At the r2SCAN level, tetragonal Au2SnY2 [P4_2/mnm, #136] shows a mean atomic volume of 23.4 Å³ per atom.

According to r²SCAN+rVV10, InSn2Cl5 [P21/c] has a mean atomic volume of 27.3 Å³ per atom.

According to r²SCAN+rVV10, Fe2NbIn [Fm-3m] has a mean atomic volume of 15.1 Å³ per atom.

According to r2SCAN, monoclinic Co2CsSe6Ta [Cm, #8] has a mean atomic volume of 27.8 Å³ per atom.

At the r²SCAN+rVV10 level, tetragonal Cs2H4PtRb2 [I4/mmm, #139] shows a mean atomic volume of 26.2 Å³ per atom.

At the r²SCAN+rVV10 level, Cs3Au3Se4 [C2/m] shows a mean atomic volume of 34.8 Å³ per atom.

According to HSE06, double perovskite Cl6Cs2NaSb has a mean atomic volume of 32.2 Å³ per atom.

According to r2SCAN, ZrAu3 [Pmmn] has a mean atomic volume of 18.3 Å³ per atom.

At the r2SCAN level, tetragonal Au4Pd [I4/m, #87] shows a mean atomic volume of 16.9 Å³ per atom.

When PbBr2 (Pnma) is measured, the volume is 30.32 Å³/atom (diffraction). At the r2SCAN level, orthorhombic lead bromide (PbBr2) [Pnnm, #58] shows a mean atomic volume of 37.4 Å³ per atom.

According to vdW-DF-cx, rhombohedral PdPtTe3 [R-3m, #166] has a mean atomic volume of 23.5 Å³ per atom.

At the r2SCAN level, orthorhombic cesium tetrafluorobromate (CsBrF4) [Immm, #71] shows a mean atomic volume of 19.7 Å³ per atom.

According to r²SCAN+rVV10, triclinic AsHgO4Zn [P-1, #2] has a mean atomic volume of 15.9 Å³ per atom.

At the PBE level, tetragonal CuHf2Sb2Tc [P-4m2, #115] shows a mean atomic volume of 20.9 Å³ per atom.

At the r2SCAN level, orthorhombic BNaO7P2 [Pcca, #54] shows a mean atomic volume of 14.1 Å³ per atom.

According to r2SCAN, rhombohedral BCaLaO4 [R3, #146] has a mean atomic volume of 13.8 Å³ per atom.

According to HSE06, CuAu-ordered AsGa2Sb [P-4m2, #115] has a mean atomic volume of 25.9 Å³ per atom.

At the r²SCAN+rVV10 level, rhombohedral Cl6MgMn [R3, #146] shows a mean atomic volume of 22.7 Å³ per atom.

At the r²SCAN+rVV10 level, orthorhombic InNSr2 [Cmcm, #63] shows a mean atomic volume of 25.6 Å³ per atom.

At the r2SCAN level, cubic Ca3HgN [Pm-3m, #221] shows a mean atomic volume of 23.2 Å³ per atom.

In experiments on Tc2O7 (Pbca), the volume is 15.97 Å³/atom (diffraction). At the r2SCAN level, orthorhombic technetium heptoxide (Tc2O7) [Pbca, #61] shows a mean atomic volume of 15.8 Å³ per atom.

At the r2SCAN level, orthorhombic Li2P2Rh [Cmce, #64] shows a mean atomic volume of 14.7 Å³ per atom.

Experimentally, ZrRu2 (P63/mmc) has a volume of 16.23 Å³/atom (diffraction). According to r2SCAN, ZrRu2 [P63/mmc] has a mean atomic volume of 16.4 Å³ per atom.

Experiment gives TeI (P-1) a volume of 38.50 Å³/atom (diffraction). According to optB86b-vdW, TeI [Cm] has a mean atomic volume of 36.8 Å³ per atom.